Simulation summary

Q: What does GGA-PBEsol give for Y substituting for Sc (site 2 of 3) in Sc6ZnSnN8 (P-42m) (1 in 12)?
A: The computed widest gap near the Fermi level is 1.504 eV and the computed gap between filled and empty levels is 1.504 eV.

Q: What does HSE06 hybrid DFT give for the Cd_Pb defect (3-fold site) in red lead (Pb3O4) (1 in 12)?
A: The computed widest gap near the Fermi level is 2.503 eV and the computed gap between filled and empty levels is 2.503 eV.
In the lab, undoped Pb3O4 (P42/mbc) shows a band gap of 2.1 eV (powder, optical).

Q: What does HSE06 hybrid DFT give for the Cd_Zn defect in Y2ZnO4 (No. 12) (1 in 4)?
A: The computed widest gap near the Fermi level is 4.258 eV and the computed gap between filled and empty levels is 4.258 eV.

Task: estimate the vdW-DF-cx result for the V_In⁰ defect (site 3 of 5) in In5Ga3P8 (No. 8) (32-atom cell).
Answer: computed widest gap near the Fermi level 0.644 eV and computed gap between filled and empty levels 0.000 eV

Task: estimate the HSE06 hybrid DFT result for rhombohedral silver fulminate (AgNCO).
Answer: computed widest gap near the Fermi level 4.288 eV and computed gap between filled and empty levels 4.288 eV

Q: What does HSE06 hybrid DFT give for the V_Zn⁰ defect (site 3 of 4) in HgZn2Te3 (No. 6) (24-atom cell)?
A: The computed widest gap near the Fermi level is 1.204 eV and the computed gap between filled and empty levels is 0.000 eV.

Task: estimate the HSE06+D3(BJ) result for the V_I⁰ defect (site 3 of 4) in ZrI4 (No. 15) (40-atom cell).
Answer: computed widest gap near the Fermi level 1.408 eV, computed gap between filled and empty levels 1.016 eV, net spin moment of the cell 1 μB and largest spin moment on one atom 0.353 μB

Q: What does r2SCAN meta-GGA give for ScCr2AlO6 (No. 146)?
A: The computed widest gap near the Fermi level is 2.533 eV and the computed gap between filled and empty levels is 2.533 eV.

Task: estimate the AM05 result for the Hf_i⁰ defect in Hf3Pd4Bi2Sb2 (No. 42) (33-atom cell).
Answer: computed widest gap near the Fermi level 0.254 eV and computed gap between filled and empty levels 0.000 eV

Q: What does DD-RSH-CAM give for the Bi_Sn defect in SnTiO3 (No. 2) (1 in 6) (remark: doubtful)?
A: The computed widest gap near the Fermi level is 3.193 eV and the computed gap between filled and empty levels is 3.193 eV.
Experiment gives undoped SnTiO3 (R-3) a band gap of 1.82 eV (powder, diffuse reflectance).

Q: What does r2SCAN meta-GGA give for the Ge_As defect (site 3 of 4) in Ga4Al3As4Sb3 (No. 1) (1 in 8)?
A: The computed widest gap near the Fermi level is 0.772 eV and the computed gap between filled and empty levels is 0.000 eV.

Task: estimate the HSE06 hybrid DFT result for the Cd_i⁰ defect in CdZn7S6Te2 (No. 8) (32-atom cell).
Answer: computed widest gap near the Fermi level 1.167 eV and computed gap between filled and empty levels 1.167 eV